Relaxed structures from a DFT study of Re on Si's site in Si3N4 (P31c)

They can include metastable forms and reference structures, such as a clean host or a free molecule. Learned potentials proposed many of the starting structures, and made any amorphous part.

A periodic cell (N96ReSi71, charge -5, atomic moments summing to 1.7 μB), relaxed in r2SCAN:
168
Lattice="0 13.4278 0 11.6288 6.7139 0 -3.8763 6.7139 -11.2395" pbc="T T T"
N 5.574 12.779 -11.122
N -2.554 8.803 -10.979
N 1.195 11.311 -11.002
N -2.508 13.384 -11.012
N 1.187 15.553 -11.042
N -2.605 17.988 -11.021
N 5.027 18.133 -10.996
N 1.432 20.122 -11.028
N 5.056 22.395 -11.043
N 2.719 9.379 -9.711
N -1.708 11.104 -9.721
N 2.862 13.192 -9.723
N -1.152 16.03 -9.699
N 2.166 17.831 -9.689
N -0.994 19.807 -9.708
N 6.727 19.809 -9.692
Si 1.359 12.335 -9.627
Si -1.643 12.827 -9.618
N -0.002 13.423 -9.595
N 7.804 13.401 -9.566
Si 0.326 15.116 -9.604
Si 8.005 15.143 -9.642
Si -2.535 19.005 -9.614
Si 5.174 19.015 -9.612
Si 2.267 19.577 -9.606
N 3.868 20.199 -9.556
Si 4.203 21.896 -9.634
N 6.114 24.456 -9.597
Si 6.205 12.748 -9.543
N 6.632 16.053 -9.493
N 0.012 8.961 -8.746
N 7.78 22.336 -8.698
N 3.877 15.702 -8.605
Si 1.577 9.628 -8.453
Si -1.367 9.976 -8.463
Si -0.224 7.275 -8.44
Si 3.671 14.006 -8.444
Si -2.292 16.302 -8.417
Si 5.472 16.36 -8.382
Si 2.525 16.72 -8.402
Si 7.542 20.646 -8.438
Si 6.422 23.347 -8.386
N -2.599 8.798 -8.233
N 1.229 11.316 -8.221
N -2.436 13.426 -8.202
N 5.31 13.449 -8.226
N 1.237 15.554 -8.204
N -2.651 17.989 -8.22
N 5.052 18.045 -8.172
N 1.418 20.167 -8.215
N 5.121 22.233 -8.197
N -1.027 7.022 -6.902
N 2.176 9.037 -6.908
N -1.154 10.808 -6.916
N 6.616 10.775 -6.867
N 2.843 13.726 -6.899
N -1.682 15.74 -6.877
N 2.683 17.556 -6.867
N 6.727 20.438 -6.893
Si 2.235 7.301 -6.794
Si 0.316 11.733 -6.809
Si 8.068 11.73 -6.811
N 0.004 13.432 -6.787
N 7.743 13.431 -6.802
Si -1.628 14.002 -6.778
Si 6.115 14.031 -6.795
Si 1.319 14.557 -6.781
Si 9.062 14.56 -6.814
N 6.014 15.754 -6.803
Si 4.172 18.453 -6.763
Si 5.191 21.249 -6.787
N 3.859 20.153 -6.75
N 3.875 11.183 -5.937
N -0.015 17.909 -5.923
N 7.748 17.909 -5.922
Si -0.232 6.169 -5.62
Si 2.519 10.155 -5.631
Si 5.454 10.537 -5.609
Si 3.648 12.875 -5.629
Si -1.369 16.87 -5.577
Si 6.385 16.889 -5.584
Si 1.549 17.253 -5.599
Si 9.33 17.26 -5.631
Si 7.532 19.599 -5.607
N 1.415 6.698 -5.403
N 5.08 8.849 -5.407
N 1.247 11.321 -5.417
N 9.006 11.352 -5.44
N 5.287 13.396 -5.418
N 1.192 15.565 -5.389
N 8.952 15.575 -5.419
N 5.109 18.052 -5.375
N 9.181 20.108 -5.4
N -1.177 2.656 -4.054
N -1.05 6.434 -4.108
N 2.703 9.312 -4.117
N 6.038 11.13 -4.086
N 2.848 13.12 -4.093
N 2.168 17.834 -4.075
N 9.961 17.819 -4.104
N 6.728 19.855 -4.097
Si 2.236 6.141 -3.969
N 3.868 6.724 -3.961
Si 4.188 8.424 -3.98
Si 1.309 12.307 -3.978
Si 9.024 12.358 -4.025
Si 6.112 12.861 -3.985
N -0.007 13.427 -3.99
N 7.716 13.487 -4.044
Si 8.059 15.163 -3.981
N 6.597 16.098 -4.049
Si 0.268 15.145 -3.945
Si 5.206 19.045 -3.948
Si 9.982 19.564 -3.937
N 0 8.932 -3.16
N 7.737 8.966 -3.159
N 3.868 15.673 -3.144
Si -0.261 7.258 -2.795
Si 7.549 7.288 -2.776
Si 1.568 9.569 -2.828
Si 6.417 9.997 -2.802
Si 3.65 13.989 -2.811
Si 5.429 16.338 -2.788
Si 2.514 16.702 -2.791
Si 10.289 16.693 -2.811
N 8.819 11.392 -2.698
N 1.393 6.738 -2.6
N 5.07 8.882 -2.596
Si 9.321 9.68 -2.629
N 1.253 11.251 -2.625
N 5.297 13.477 -2.606
N 1.262 15.519 -2.593
N 9.009 15.547 -2.613
N 5.039 18.012 -2.592
N 9.172 20.126 -2.563
N 6.547 6.886 -1.415
N 2.711 4.079 -1.271
N 2.168 9.011 -1.28
N 6.554 10.861 -1.299
N 2.878 13.733 -1.28
N 10.581 13.746 -1.265
N 6.02 15.767 -1.261
N 10.526 17.467 -1.299
N 3.812 6.718 -1.161
Si 5.153 7.822 -1.212
Si 0.352 11.676 -1.191
Si 8.095 11.726 -1.162
N 0.105 13.334 -1.231
N 7.742 13.483 -1.196
Si 6.134 14.034 -1.173
Si 4.162 5.019 -1.15
Si 2.186 7.269 -1.145
Si 1.304 14.532 -1.146
Si 9.057 14.607 -1.134
Si 10.069 7.281 -1.041
N -0.039 4.395 -0.418
Re 9.839 9.427 -0.382
N 3.888 11.175 -0.308
N 7.675 18.016 -0.344
N 8.313 8.205 -0.156
Si 1.478 3.799 -0.023
Si 7.675 6.544 -0.049
Si 2.545 10.131 -0.001
Si 5.476 10.525 -0.008
Si 11.335 12.722 -0.027
Si 3.675 12.868 -0.012
Si 6.42 16.944 -0.017
Si 9.301 17.56 -0.004

A periodic cell (N48ReSi35, charge -4, atomic moments summing to 0.8 μB), relaxed in r2SCAN with forces of up to 0.46 eV/Å left:
84
Lattice="3.8763 -6.7139 5.6197 -7.7525 0 5.6197 -3.8763 -6.7139 -5.6197" pbc="T T T"
N -3.819 -6.71 -4.034
N -2.639 -8.818 -2.781
N -6.299 -6.653 -2.608
N -2.56 -4.591 -2.625
N -5.113 -9.062 -1.488
N -1.573 -11.167 -1.419
Si -3.446 -8.415 -1.277
N -8.757 -6.444 -1.257
N -0.978 -6.344 -1.28
N -1.12 -2.616 -1.306
N -3.813 -6.665 -1.231
Si -5.443 -6.097 -1.185
Si -2.516 -5.558 -1.193
N -5.563 -4.366 -1.216
Si -5.736 -9.725 0.031
Si -7.863 -7.315 -0.019
Si -0.244 -7.269 0.024
Si -5.218 -3.243 0.012
Si -2.29 -2.853 -0.037
N -3.94 -10.406 0.149
Re -2.279 -9.74 0.206
N -6.253 -6.699 0.218
N -2.643 -4.54 0.196
Si -10.243 -7.801 1.535
N -8.704 -6.985 1.498
N -1.039 -6.93 1.547
N -4.969 -4.059 1.542
N -1.655 -2.278 1.461
Si 0.305 -11.702 1.627
N -5.58 -8.982 1.645
Si -3.507 -5.024 1.634
Si -1.587 -0.534 1.622
N -1.139 -10.911 1.692
Si -2.504 -7.959 1.659
Si -5.454 -7.267 1.654
N -3.825 -6.713 1.667
N -7.699 -4.441 2.474
N 0.029 -4.432 2.498
N -3.871 -11.135 2.728
Si -2.271 -10.424 2.815
Si -7.939 -6.133 2.8
Si -0.201 -6.12 2.804
Si -6.125 -3.803 2.799
Si 1.638 -3.792 2.814
Si -9.071 -3.421 2.765
Si -1.32 -3.372 2.774
Si -4.06 -12.824 2.857
Si -5.223 -10.102 2.91
N -6.473 -11.313 3.036
N 1.404 -6.755 3.028
N -6.29 -6.628 3.027
N -2.585 -4.575 3.014
N -6.498 -2.12 3.015
N -2.609 -8.756 3.228
N -1.01 -6.392 4.337
N -5.509 -4.36 4.325
N -5.084 -9.26 4.423
Si 2.28 -6.09 4.399
Si -2.535 -5.571 4.445
Si -7.391 -1.696 4.43
Si -6.419 -12.3 4.469
Si -3.588 -8.38 4.549
N -3.873 -6.672 4.497
Si -5.497 -6.091 4.474
N -7.844 -8.892 5.323
N 0.006 -8.908 5.313
N -3.686 -2.264 5.336
Si -6.339 -9.559 5.624
Si -0.184 -7.205 5.619
Si -5.065 -3.231 5.586
N -6.381 -2.084 5.742
N -6.516 -11.28 5.839
N 1.465 -6.715 5.807
N -2.639 -4.6 5.84
N -2.626 -8.805 5.915
N -6.33 -6.666 5.854
N -5.568 -9.009 7.136
N -5.003 -4.074 7.103
N -0.988 -6.964 7.166
Si -2.526 -7.784 7.289
Si -5.514 -7.276 7.255
N -3.867 -6.691 7.288
Si -3.544 -4.977 7.264
N -3.844 -6.732 10.06

A periodic cell (N48ReSi35, charge -3, atomic moments summing to 1.7 μB), relaxed in r2SCAN with forces of up to 0.21 eV/Å left:
84
Lattice="3.8763 -6.7139 5.6197 -7.7525 0 5.6197 -3.8763 -6.7139 -5.6197" pbc="T T T"
N -3.821 -6.694 -4.005
N -2.723 -8.784 -2.663
N -6.293 -6.667 -2.627
N -2.574 -4.59 -2.62
N -5.025 -9.301 -1.285
N -8.727 -6.404 -1.292
N -1.013 -6.384 -1.287
N -1.087 -2.633 -1.317
Si -3.552 -8.337 -1.198
N -3.869 -6.624 -1.207
Si -5.487 -6.075 -1.187
Si -2.53 -5.513 -1.163
N -5.606 -4.357 -1.221
Re -1.939 -10.639 -0.287
Si -6.141 -9.604 -0.006
Si -0.251 -7.39 -0.046
Si -7.932 -7.261 -0.02
Si -5.207 -3.203 -0.001
Si -2.296 -2.622 -0.015
N -2.698 -8.688 0.187
N -6.292 -6.734 0.193
N -2.661 -4.456 0.183
N -5.554 -9.012 1.536
N -8.735 -7.016 1.508
N -0.995 -7.021 1.506
N -5.006 -4.052 1.525
Si 0.321 -11.696 1.625
Si -10.281 -7.808 1.596
Si -2.536 -7.813 1.612
Si -5.465 -7.266 1.627
N -3.851 -6.653 1.647
Si -3.522 -4.948 1.596
N -1.631 -2.365 1.608
N -1.128 -10.858 1.681
Si -1.53 -0.653 1.683
N -7.714 -4.465 2.463
N 0.032 -4.485 2.494
N -3.86 -11.152 2.575
Si -4.061 -12.844 2.793
Si -2.277 -10.498 2.842
Si -5.211 -10.125 2.832
Si -0.185 -6.174 2.786
Si -7.967 -6.146 2.803
Si -6.147 -3.816 2.789
Si -1.31 -3.476 2.837
Si -9.075 -3.43 2.78
Si 1.604 -3.784 2.901
N -6.479 -11.306 3.023
N -2.686 -8.814 3.017
N -6.316 -6.669 3.002
N 1.466 -6.693 3.03
N -2.639 -4.572 3.025
N -6.468 -2.127 2.987
N -1.122 -6.486 4.228
N -5.039 -9.306 4.349
N -5.562 -4.394 4.344
Si -3.569 -8.394 4.449
Si -2.572 -5.6 4.412
Si -7.376 -1.716 4.403
Si -6.397 -12.303 4.454
N -3.902 -6.696 4.452
Si 2.334 -6.154 4.513
Si -5.529 -6.137 4.457
N -7.79 -9.022 5.206
N -0.052 -8.851 5.288
N -3.843 -2.24 5.303
N 0.667 -5.213 5.492
Si -6.256 -9.596 5.592
Si -0.09 -7.004 5.567
Si -5.198 -3.275 5.629
N 1.688 -7.286 5.721
N -2.652 -8.805 5.84
N -6.346 -6.755 5.823
N -2.652 -4.58 5.821
N -6.459 -2.107 5.806
N -6.452 -11.313 5.851
N -5.558 -9.025 7.128
N -0.987 -6.945 7.119
Si -2.509 -7.797 7.23
Si -5.502 -7.295 7.248
N -3.858 -6.701 7.242
N -5.009 -4.063 7.174
Si -3.548 -5.002 7.264
N -3.767 -6.754 10.005

A periodic cell (N48ReSi35, charge -5), relaxed in r2SCAN with forces of up to 0.40 eV/Å left:
84
Lattice="3.8763 -6.7139 5.6197 -7.7525 0 5.6197 -3.8763 -6.7139 -5.6197" pbc="T T T"
N -3.83 -6.67 -4.024
N -2.743 -8.757 -2.71
N -6.291 -6.668 -2.633
N -2.562 -4.62 -2.643
N -5.024 -9.315 -1.273
N -8.728 -6.395 -1.306
N -1.012 -6.387 -1.283
N -1.076 -2.667 -1.325
Si -3.493 -8.421 -1.185
N -3.863 -6.657 -1.212
Si -5.471 -6.082 -1.197
Si -2.544 -5.527 -1.173
N -5.635 -4.361 -1.202
Re -1.841 -10.672 -0.371
Si -6.143 -9.608 -0.008
Si -0.265 -7.392 -0.026
Si -7.936 -7.257 -0.037
Si -5.205 -3.193 -0.008
Si -2.295 -2.587 -0.019
N -2.667 -8.683 0.219
N -6.292 -6.74 0.186
N -2.67 -4.459 0.17
N -5.563 -9.009 1.539
N -8.733 -7.012 1.495
N -0.999 -7.004 1.524
N -5.006 -4.046 1.523
Si 0.28 -11.666 1.59
Si -10.297 -7.786 1.572
Si -2.533 -7.807 1.62
Si -5.466 -7.263 1.624
Si -3.519 -4.942 1.59
N -1.637 -2.385 1.626
N -1.092 -10.758 1.738
N -3.86 -6.642 1.661
Si -1.522 -0.666 1.677
N -7.708 -4.474 2.448
N 0.042 -4.494 2.492
N -3.855 -11.14 2.579
Si -4.056 -12.834 2.77
Si -2.269 -10.474 2.838
Si -5.207 -10.126 2.831
Si -0.179 -6.17 2.816
Si -7.979 -6.149 2.802
Si -6.147 -3.819 2.785
Si -1.291 -3.495 2.847
Si -9.077 -3.449 2.772
N -6.469 -11.308 3.009
N -2.708 -8.797 3.031
N -6.326 -6.672 3.003
N 1.448 -6.741 3.041
N -2.651 -4.566 3.029
Si 1.622 -3.765 3.025
N -6.472 -2.137 2.976
N -1.156 -6.493 4.235
N -5.043 -9.301 4.349
N -5.575 -4.388 4.346
Si -6.426 -12.301 4.447
Si -2.585 -5.598 4.414
Si -7.385 -1.715 4.389
Si -3.579 -8.383 4.456
N -3.925 -6.687 4.462
Si -5.55 -6.133 4.466
Si 2.299 -6.11 4.534
N -7.774 -9.006 5.216
N -0.058 -8.84 5.276
N -3.851 -2.242 5.303
N 0.699 -5.308 5.495
Si -6.257 -9.596 5.594
Si -0.038 -6.925 5.564
N 1.742 -7.371 5.705
Si -5.209 -3.28 5.652
N -6.42 -11.309 5.849
N -2.662 -8.803 5.843
N -6.356 -6.744 5.837
N -2.67 -4.579 5.823
N -6.459 -2.098 5.787
N -5.54 -9.031 7.121
N -0.991 -6.957 7.119
Si -2.509 -7.791 7.228
N -3.865 -6.699 7.24
N -5.027 -4.06 7.187
Si -5.512 -7.295 7.261
Si -3.574 -4.991 7.271
N -3.768 -6.768 9.977

A periodic cell (N48ReSi35, charge -4, net moment 1 μB), relaxed in HSE06 with forces of up to 0.26 eV/Å left:
84
Lattice="3.8763 -6.7139 5.6197 -7.7525 0 5.6197 -3.8763 -6.7139 -5.6197" pbc="T T T"
N -3.836 -6.674 -4.027
N -2.74 -8.76 -2.694
N -6.29 -6.655 -2.638
N -2.567 -4.608 -2.641
N -5.027 -9.306 -1.281
N -8.72 -6.405 -1.295
N -1.016 -6.387 -1.289
N -1.086 -2.643 -1.325
Si -3.509 -8.397 -1.177
N -3.86 -6.651 -1.205
Si -5.472 -6.086 -1.193
Si -2.539 -5.521 -1.174
N -5.605 -4.364 -1.212
Re -1.911 -10.737 -0.321
Si -6.141 -9.601 -0.004
Si -0.258 -7.396 -0.045
Si -7.932 -7.265 -0.022
Si -5.206 -3.204 0
Si -2.302 -2.599 -0.021
N -2.685 -8.723 0.22
N -6.288 -6.746 0.186
N -2.675 -4.449 0.166
N -5.559 -9.01 1.541
N -8.739 -7.007 1.499
N -0.996 -7.02 1.508
N -5.008 -4.059 1.525
Si 0.286 -11.671 1.598
Si -10.296 -7.787 1.579
Si -2.535 -7.823 1.613
Si -5.462 -7.264 1.626
Si -3.518 -4.949 1.587
N -1.633 -2.371 1.607
N -1.113 -10.772 1.701
N -3.851 -6.65 1.651
Si -1.531 -0.657 1.675
N -7.712 -4.466 2.464
N 0.03 -4.487 2.481
N -3.853 -11.141 2.595
Si -4.058 -12.83 2.79
Si -2.267 -10.478 2.847
Si -5.203 -10.121 2.835
Si -0.179 -6.17 2.788
Si -7.977 -6.142 2.802
Si -6.144 -3.823 2.792
Si -1.301 -3.478 2.84
Si -9.078 -3.437 2.772
N -6.467 -11.311 3.017
N -2.699 -8.803 3.033
N -6.32 -6.659 2.999
N 1.462 -6.711 3.042
N -2.64 -4.569 3.02
Si 1.582 -3.757 2.961
N -6.464 -2.136 2.978
N -1.128 -6.482 4.225
N -5.041 -9.296 4.349
Si -2.575 -5.594 4.41
N -5.565 -4.391 4.351
Si -7.373 -1.728 4.392
Si -6.393 -12.301 4.453
Si -3.573 -8.387 4.457
N -3.908 -6.69 4.459
Si 2.366 -6.164 4.531
Si -5.536 -6.135 4.462
N -7.781 -9.012 5.19
N -0.062 -8.844 5.289
N -3.846 -2.243 5.313
N 0.641 -5.213 5.543
Si -6.261 -9.588 5.586
Si -0.079 -6.979 5.562
N 1.692 -7.331 5.707
Si -5.2 -3.278 5.651
N -6.443 -11.304 5.844
N -2.653 -8.805 5.845
N -6.35 -6.754 5.829
N -2.673 -4.574 5.819
N -6.454 -2.1 5.796
N -5.56 -9.025 7.123
N -0.983 -6.941 7.119
Si -2.504 -7.793 7.228
N -3.859 -6.701 7.244
N -5.019 -4.06 7.194
Si -5.508 -7.294 7.257
Si -3.561 -4.996 7.27
N -3.743 -6.77 9.988

A periodic cell (N48ReSi35, charge -5, net moment 2 μB), relaxed in HSE06 with forces of up to 0.31 eV/Å left:
84
Lattice="3.8763 -6.7139 5.6197 -7.7525 0 5.6197 -3.8763 -6.7139 -5.6197" pbc="T T T"
N -3.834 -6.674 -4.022
N -2.757 -8.758 -2.704
N -6.291 -6.66 -2.633
N -2.56 -4.623 -2.649
N -5.026 -9.306 -1.277
N -8.725 -6.403 -1.297
N -1.016 -6.392 -1.286
N -1.08 -2.658 -1.326
Si -3.5 -8.413 -1.173
N -3.863 -6.655 -1.205
Si -5.471 -6.084 -1.193
Si -2.545 -5.524 -1.175
N -5.621 -4.363 -1.2
Re -1.76 -10.705 -0.377
Si -6.136 -9.611 -0.006
Si -0.269 -7.401 -0.035
Si -7.935 -7.265 -0.028
Si -5.197 -3.19 -0.004
Si -2.304 -2.574 -0.02
N -2.684 -8.704 0.229
N -6.291 -6.746 0.188
N -2.675 -4.453 0.166
N -5.565 -9.011 1.542
N -8.737 -7.015 1.498
N -0.996 -7.017 1.516
N -5.007 -4.054 1.523
Si 0.274 -11.67 1.581
Si -10.301 -7.789 1.574
Si -2.537 -7.817 1.618
Si -5.464 -7.265 1.626
Si -3.517 -4.943 1.587
N -1.632 -2.379 1.618
N -1.098 -10.755 1.736
N -3.857 -6.643 1.662
Si -1.527 -0.662 1.677
N -7.711 -4.472 2.457
N 0.036 -4.495 2.491
N -3.855 -11.141 2.596
Si -4.059 -12.83 2.786
Si -2.27 -10.479 2.849
Si -5.203 -10.124 2.835
Si -0.179 -6.175 2.815
Si -7.983 -6.146 2.801
Si -6.146 -3.823 2.784
Si -1.29 -3.486 2.847
Si -9.08 -3.446 2.773
N -6.469 -11.309 3.013
N -2.715 -8.806 3.031
N -6.327 -6.666 3
N 1.457 -6.728 3.048
N -2.644 -4.566 3.024
Si 1.599 -3.758 2.985
N -6.466 -2.139 2.974
N -1.17 -6.532 4.21
N -5.043 -9.294 4.349
N -5.573 -4.392 4.346
Si -2.576 -5.602 4.406
Si -7.378 -1.726 4.389
Si -6.415 -12.305 4.45
Si -3.572 -8.383 4.458
N -3.921 -6.688 4.462
Si -5.546 -6.137 4.464
Si 2.336 -6.132 4.564
N -7.776 -9.02 5.202
N -0.06 -8.833 5.289
N -3.843 -2.244 5.305
N 0.61 -5.215 5.463
Si -6.25 -9.595 5.594
Si -0.05 -6.871 5.566
Si -5.199 -3.279 5.645
N 1.715 -7.358 5.711
N -6.413 -11.308 5.85
N -2.658 -8.804 5.846
N -6.355 -6.762 5.829
N -2.68 -4.58 5.816
N -6.451 -2.101 5.788
N -5.55 -9.029 7.125
N -0.99 -6.935 7.124
Si -2.503 -7.789 7.226
N -3.864 -6.701 7.242
N -5.022 -4.059 7.178
Si -5.513 -7.294 7.267
Si -3.57 -4.994 7.269
N -3.751 -6.779 9.983

A periodic cell (N48ReSi35, charge -5), relaxed in HSE06 with forces of up to 0.27 eV/Å left:
84
Lattice="3.8763 -6.7139 5.6197 -7.7525 0 5.6197 -3.8763 -6.7139 -5.6197" pbc="T T T"
N -3.833 -6.67 -4.022
N -2.755 -8.757 -2.713
N -6.292 -6.665 -2.632
N -2.557 -4.619 -2.644
N -5.026 -9.312 -1.272
N -8.73 -6.398 -1.3
N -1.015 -6.39 -1.284
N -1.078 -2.661 -1.324
Si -3.496 -8.418 -1.186
N -3.863 -6.656 -1.205
Si -5.473 -6.086 -1.195
Si -2.544 -5.526 -1.173
N -5.622 -4.363 -1.204
Re -1.842 -10.675 -0.373
Si -6.144 -9.602 -0.006
Si -0.265 -7.393 -0.025
Si -7.94 -7.259 -0.031
Si -5.199 -3.194 -0.006
Si -2.295 -2.58 -0.018
N -2.659 -8.691 0.213
N -6.293 -6.745 0.186
N -2.679 -4.453 0.166
N -5.561 -9.008 1.54
N -8.738 -7.009 1.497
N -1.002 -7.006 1.523
N -5.008 -4.05 1.525
Si 0.282 -11.669 1.59
Si -10.3 -7.785 1.572
Si -2.534 -7.812 1.618
Si -5.467 -7.263 1.624
Si -3.518 -4.943 1.588
N -1.635 -2.384 1.623
N -1.103 -10.772 1.729
N -3.859 -6.645 1.655
Si -1.524 -0.667 1.68
N -7.709 -4.472 2.458
N 0.034 -4.495 2.491
N -3.856 -11.142 2.582
Si -4.059 -12.833 2.777
Si -2.271 -10.483 2.84
Si -5.203 -10.124 2.832
Si -0.182 -6.167 2.818
Si -7.983 -6.145 2.802
Si -6.148 -3.818 2.788
Si -1.289 -3.49 2.848
Si -9.075 -3.443 2.774
N -6.467 -11.307 3.01
N -2.712 -8.805 3.027
N -6.326 -6.665 2.999
N 1.448 -6.733 3.037
N -2.646 -4.569 3.025
Si 1.608 -3.763 3.006
N -6.476 -2.136 2.974
N -1.155 -6.496 4.237
N -5.043 -9.296 4.346
N -5.571 -4.39 4.347
Si -6.423 -12.299 4.448
Si -2.582 -5.598 4.413
Si -7.386 -1.71 4.387
Si -3.574 -8.385 4.455
N -3.921 -6.69 4.459
Si -5.545 -6.134 4.462
Si 2.294 -6.12 4.539
N -7.772 -9.01 5.232
N -0.056 -8.838 5.285
N -3.849 -2.24 5.308
N 0.722 -5.318 5.489
Si -6.25 -9.593 5.597
Si -0.039 -6.923 5.568
Si -5.206 -3.275 5.649
N 1.735 -7.378 5.711
N -2.657 -8.805 5.842
N -6.353 -6.754 5.829
N -2.678 -4.573 5.819
N -6.454 -2.09 5.783
N -6.42 -11.306 5.85
N -5.543 -9.027 7.126
N -0.99 -6.954 7.125
Si -2.506 -7.791 7.225
N -3.862 -6.698 7.236
N -5.024 -4.062 7.18
Si -5.511 -7.293 7.261
Si -3.571 -4.991 7.27
N -3.769 -6.762 9.977

A periodic cell (N48ReSi35, charge -5), relaxed in HSE06 with forces of up to 0.35 eV/Å left:
84
Lattice="3.8763 -6.7139 5.6197 -7.7525 0 5.6197 -3.8763 -6.7139 -5.6197" pbc="T T T"
N -3.832 -6.673 -4.02
N -2.758 -8.759 -2.709
N -6.294 -6.662 -2.633
N -2.562 -4.62 -2.647
N -5.022 -9.314 -1.27
N -8.732 -6.399 -1.298
N -1.016 -6.39 -1.284
N -1.078 -2.664 -1.324
Si -3.495 -8.415 -1.178
N -3.864 -6.655 -1.204
Si -5.473 -6.085 -1.195
Si -2.545 -5.524 -1.174
N -5.622 -4.362 -1.205
Re -1.789 -10.671 -0.384
Si -6.141 -9.606 -0.004
Si -0.268 -7.396 -0.027
Si -7.94 -7.261 -0.03
Si -5.198 -3.193 -0.006
Si -2.296 -2.577 -0.017
N -2.669 -8.691 0.225
N -6.294 -6.745 0.186
N -2.678 -4.453 0.167
N -5.564 -9.008 1.542
N -8.739 -7.012 1.499
N -1 -7.007 1.522
N -5.008 -4.051 1.523
Si 0.276 -11.671 1.586
Si -10.301 -7.789 1.573
Si -2.537 -7.809 1.621
Si -5.468 -7.263 1.625
Si -3.518 -4.942 1.589
N -1.634 -2.386 1.627
N -1.103 -10.767 1.728
N -3.861 -6.642 1.66
Si -1.524 -0.668 1.681
N -7.711 -4.473 2.456
N 0.041 -4.493 2.497
N -3.855 -11.142 2.583
Si -4.062 -12.832 2.783
Si -2.27 -10.48 2.841
Si -5.204 -10.125 2.833
Si -0.179 -6.168 2.817
Si -7.984 -6.145 2.803
Si -6.148 -3.821 2.785
Si -9.077 -3.446 2.775
Si -1.289 -3.491 2.851
N -6.468 -11.307 3.012
N -2.712 -8.804 3.029
N -6.328 -6.665 3.001
N 1.453 -6.728 3.046
N -2.644 -4.57 3.027
Si 1.613 -3.758 2.995
N -6.472 -2.138 2.972
N -1.161 -6.511 4.224
N -5.041 -9.298 4.347
N -5.572 -4.392 4.344
Si -6.429 -12.303 4.448
Si -2.58 -5.601 4.412
Si -7.384 -1.717 4.387
Si -3.574 -8.384 4.456
N -3.922 -6.689 4.46
Si -5.547 -6.136 4.465
Si 2.297 -6.117 4.562
N -7.772 -9.012 5.217
N -0.058 -8.836 5.285
N -3.845 -2.241 5.306
N 0.686 -5.287 5.449
Si -6.251 -9.593 5.595
Si -0.041 -6.91 5.563
Si -5.203 -3.277 5.644
N 1.729 -7.38 5.714
N -6.421 -11.306 5.85
N -2.657 -8.804 5.842
N -6.355 -6.756 5.833
N -2.679 -4.575 5.818
N -6.452 -2.094 5.784
N -5.546 -9.028 7.126
N -0.987 -6.945 7.123
Si -2.503 -7.789 7.225
N -3.862 -6.7 7.238
N -5.021 -4.061 7.173
Si -5.511 -7.293 7.267
Si -3.571 -4.992 7.27
N -3.767 -6.772 9.979

A periodic cell (N48ReSi35, charge -4, net moment 1 μB), relaxed in DD-RSH-CAM with forces of up to 0.13 eV/Å left:
84
Lattice="3.8763 -6.7139 5.6197 -7.7525 0 5.6197 -3.8763 -6.7139 -5.6197" pbc="T T T"
N -3.836 -6.678 -4.027
N -2.751 -8.764 -2.698
N -6.29 -6.651 -2.639
N -2.561 -4.612 -2.646
N -5.03 -9.307 -1.281
N -8.721 -6.406 -1.291
N -1.016 -6.385 -1.287
N -1.088 -2.638 -1.322
Si -3.516 -8.391 -1.18
N -3.863 -6.647 -1.211
Si -5.473 -6.084 -1.194
Si -2.541 -5.521 -1.177
N -5.606 -4.362 -1.211
Re -1.917 -10.75 -0.33
Si -6.142 -9.601 -0.002
Si -0.251 -7.386 -0.04
Si -7.932 -7.264 -0.018
Si -5.206 -3.204 0.002
Si -2.303 -2.598 -0.015
N -2.686 -8.714 0.208
N -6.287 -6.752 0.183
N -2.685 -4.449 0.162
N -5.558 -9.012 1.543
N -8.739 -7.005 1.503
N -0.996 -7.017 1.51
N -5.011 -4.058 1.526
Si 0.285 -11.675 1.599
Si -10.296 -7.787 1.581
Si -2.536 -7.824 1.603
Si -5.462 -7.265 1.625
N -3.853 -6.651 1.647
Si -3.522 -4.951 1.585
N -1.635 -2.369 1.61
N -1.121 -10.793 1.705
Si -1.531 -0.657 1.675
N -7.712 -4.465 2.48
N 0.025 -4.487 2.487
N -3.854 -11.145 2.602
Si -4.058 -12.83 2.795
Si -2.269 -10.484 2.847
Si -5.201 -10.124 2.837
Si -0.18 -6.168 2.791
Si -7.975 -6.14 2.806
Si -6.145 -3.822 2.793
Si -1.305 -3.478 2.84
Si -9.077 -3.436 2.777
N -6.462 -11.317 3.013
N -2.704 -8.808 3.022
N 1.463 -6.706 3.036
N -6.316 -6.649 2.995
N -2.635 -4.577 3.014
Si 1.573 -3.757 2.955
N -6.475 -2.138 2.973
N -1.123 -6.478 4.231
N -5.036 -9.299 4.349
Si -3.569 -8.387 4.449
Si -2.573 -5.594 4.407
N -5.56 -4.388 4.35
Si -7.371 -1.726 4.392
Si -6.395 -12.303 4.452
N -3.904 -6.69 4.453
Si 2.361 -6.176 4.535
Si -5.529 -6.132 4.458
N -7.764 -8.996 5.204
N -0.061 -8.846 5.305
N -3.845 -2.24 5.327
N 0.654 -5.229 5.535
Si -6.255 -9.586 5.59
Si -0.079 -6.984 5.567
N 1.69 -7.337 5.711
Si -5.196 -3.275 5.651
N -6.457 -11.301 5.837
N -2.646 -8.796 5.837
N -6.339 -6.751 5.826
N -2.681 -4.571 5.814
N -6.446 -2.094 5.792
N -5.554 -9.025 7.127
N -0.983 -6.94 7.123
Si -2.505 -7.792 7.225
N -3.858 -6.699 7.242
N -5.021 -4.059 7.192
Si -5.505 -7.293 7.255
Si -3.562 -4.995 7.267
N -3.745 -6.772 9.989
